1. intermetallic Mn₃FeNi₄ in #123: PBEsol (remark: doubtful: a reported test of magnetic order or of stability may not show what is said of it) magnetization M 2.02 Bohr magnetons per atom
2. Zn₂Cd₂SeTe₃ in #115: evGW0@PBEsol calculated bandgap 1.51 eV
3. NbHf₂Si₂Ge in #65, same cell size and shape as Hf₂VSi₂Ge: r²SCAN+SOC calculated bandgap 0.00 eV
4. iron diboride (FeB₂) in #59: vdW-DF-cx (remark: doubtful: it includes the strain energy of another functional's geometry) formation energy per atom -0.32 eV/atom
5. rhombohedral CuLaO₃, -2% strain applied along the [0001] axis: r2SCAN average strain perpendicular to the loading direction 0.665 %
6. LuGaB2O6 in R-3, +3% biaxial strain in the (0001) plane, other dimensions held: HSE06 calculated bandgap 6.24 eV
7. Sr3CaO4 in Cmmm: r2SCAN isotropic aggregate VS 3.711 km/s, Debye temperature from elastic constants 481.5 K
8. niobium sulfide (Nb₅S₂) in #139: HSE06+D3(BJ) calculated bandgap 0.00 eV
9. KLuFeCl6 in P312: WC largest local magnetic moment (spin contribution) 3.587 μB
10. FeC₄O₄ in #72, +2% strain along the [100] axis, no transverse cell relaxation: r²SCAN0 calculated direct band gap 4.243 eV
11. Ba₂GeSe₄ in #11, +2% biaxial strain parallel to (100): PET-OMAD-S (machine-learned potential) cell volume per atom 30.5 Å³ per atom [experiment: unstrained Ba2GeSe4 (P21/m): volume = 30.72 Å³/atom (diffraction)]
12. C₈H₂₀Cu₂I₂N₄S₄ in #2, -0.75% biaxial strain parallel to (010): HSE06+D3 calculated bandgap 3.29 eV
13. Ni3AgInBi in P-6m2: HSE06 calculated bandgap 0.00 eV
14. In₈N₇Sb in #115: PET-OMAD-S (machine-learned potential) elastic stiffness c44 53.17 GPa, Hill-averaged Poisson ratio 0.339, empirically predicted hardness HV 5.908 GPa, longitudinal sound velocity vl (polycrystalline) 4.848 km/s, isotropic aggregate VS 2.392 km/s, Debye temperature from elastic constants 309.3 K
15. AlGaRh₂Fe₂Ti₂ in #115: PBEsol (remark: without LO-TO splitting) maximum zone-center phonon frequency (no LO-TO splitting) 389 cm^-1
16. AsOF in P21: rev-vdW-DF2 shortest bond length from F to its first coordination sphere 1.825 Å, longest F–neighbour distance in the first coordination sphere 1.825 Å